Calculated properties

Compound & Symmetry & Case & Method & Remark & Result & experiment \\
\hline
BiGaO$_{3}$ & Pcca, No. 54 & -2.4% uniaxial deformation along [001] & DD-r²SCANH & - & calculated lowest direct bandgap 3.894 eV & - \\
Na$_{2}$PbSnCl$_{6}$ & R3, No. 146 & - & DFT-HSE06 & - & calculated lowest direct bandgap 4.338 eV & - \\
Pb4Se3S & Cm & - & r²SCANh & - & calculated lowest direct bandgap 1.714 eV & - \\
TeSeO$_{6}$ & R$\bar{3}$, No. 148 & - & DFT-PBEsol & - & calculated lowest direct bandgap 1.114 eV & - \\
Ti$_{3}$Sn$_{2}$S$_{5}$Se$_{5}$ & P3m1, No. 156 & at 4 gigapascals & HSE12 & doubtful & calculated lowest direct bandgap 0.618 eV & - \\
Zn$_{2}$SnS$_{4}$ & I$\bar{4}$, No. 82 & - & DFT-r2SCAN & - & calculated lowest direct bandgap 1.940 eV & - \\
Al2NP & Pmn21 & +2% biaxial strain in the (001) plane & r²SCANh & - & calculated lowest direct bandgap 1.167 eV & - \\
ordered CsCdBr$_{0.5}$Cl$_{2.5}$ & Cm, No. 8 & - & DFT-PBEsol & - & calculated lowest direct bandgap 3.054 eV & - \\
Bi2OS2 & Ibam & +1.5% shear strain between [100] and [001] & r²SCAN+D3(BJ) & - & calculated lowest direct bandgap 1.819 eV & Bi2OS2 (P4/nmm): optical gap = 0.99 eV (from a Tauc plot that assumes a direct transition, at an unstated temperature, by diffuse reflectance, on a powder) \\
ScGaAl2N4 & P3m1 & - & TASK & - & calculated lowest direct bandgap 4.151 eV & - \\
CdPbSSe & P$\bar{6}$m2, No. 187 & - & DFT (LDA) & - & calculated lowest direct bandgap 0.483 eV & - \\
sodium indate & P6$_{3}$/mmc, No. 194 & constrained to the NaYO$_{2}$ lattice & DD-PBE0+SOC & - & calculated lowest direct bandgap 3.772 eV & unstrained NaInO2 (rhombohedral delafossite, R-3m): band gap = 3.9 eV (powder, diffuse reflectance spectroscopy) \\
ordered GeS$_{0.25}$Se$_{0.25}$Te$_{0.5}$ & R3m, No. 160 & at 4.5 gigapascals & HISS & - & calculated lowest direct bandgap 0.778 eV & - \\
SrNbNO2 & Ima2 & - & rev-vdW-DF2 & - & calculated lowest direct bandgap 1.400 eV & SrNbNO2 (perovskite, I4/mcm): band gap = 1.8 eV (powder, UV-vis diffuse reflectance spectroscopy) \\
SrCaMgBiSb & Cmc2$_{1}$, No. 36 & - & sX-LDA & - & calculated lowest direct bandgap 0.872 eV & - \\
barium nitride hydride & R3m, No. 160 & - & DD-RSH-CAM & - & calculated lowest direct bandgap 2.625 eV & - \\
ordered RbTa$_{0.5}$Nb$_{0.5}$O$_{3}$ & Cm, No. 8 & constrained to the K$_{2}$TaNbO$_{6}$ lattice & DFT-HSE06 & - & calculated lowest direct bandgap 3.534 eV & - \\
AcF$_{2}$I & P$\bar{3}$m1, No. 164 & -2.4% uniaxial deformation along [1$\bar{1}$00] & HISS & - & calculated lowest direct bandgap 5.709 eV & - \\
InGa$_{5}$As$_{6}$ & P3m1, No. 156 & - & r²SCANh & - & calculated lowest direct bandgap 0.954 eV & - \\
Hf$_{3}$PtS$_{7}$Te & R3m, No. 160 & - & DFT-HSE06 & - & calculated lowest direct bandgap 1.365 eV; direction-averaged hole mass m$_{h}$ (harmonic mean) 0.950 m_0 & - \\
ordered Ga$_{0.8}$Al$_{0.2}$As$_{0.6}$Sb$_{0.4}$ & R3m, No. 160 & under biaxial strain of +2.4% in the (10$\bar{1}$0) plane & HISS & - & calculated lowest direct bandgap 0.418 eV; E(ε) − E(0) 13.55 meV/atom; mean in-plane stress σ$_{∥}$ (positive = tensile) 3.515 GPa & - \\
kesterite Cu2ZnSnSe4 & I-4 & at 3 GPa & HISS+SOC & - & calculated lowest direct bandgap 1.192 eV & Cu2ZnSnSe4 (tetragonal (kesterite or stannite), I-4) at ambient pressure: band gap = 0.93 eV (300 K, spectroscopic ellipsometry) \\
CsCuO$_{2}$ & Cmcm, No. 63 & - & DFT-HSE06 & - & calculated lowest direct bandgap 3.265 eV & - \\
Y$_{2}$CBr$_{2}$ & R$\bar{3}$m, No. 166 & under +2.4% shear between [11$\bar{2}$0] and [0001] & r²SCAN+D3(BJ) & - & calculated lowest direct bandgap 1.202 eV & - \\